Benchmark for Sb2(SO4)3 (P21/c)

### Volume
| source | value | notes |
|---|---|---|
| expt. | 12.96 Å³/atom | diffraction |
| DFT (r2SCAN) | 13.38 Å³/atom | calculated |

### Formation energy
| source | value | notes |
|---|---|---|
| expt. | -2402.5 kJ/mol, or -1.4647 eV/atom | formation enthalpy, 298 K |
| DFT (r2SCAN) | -1.384 eV/atom | calculated |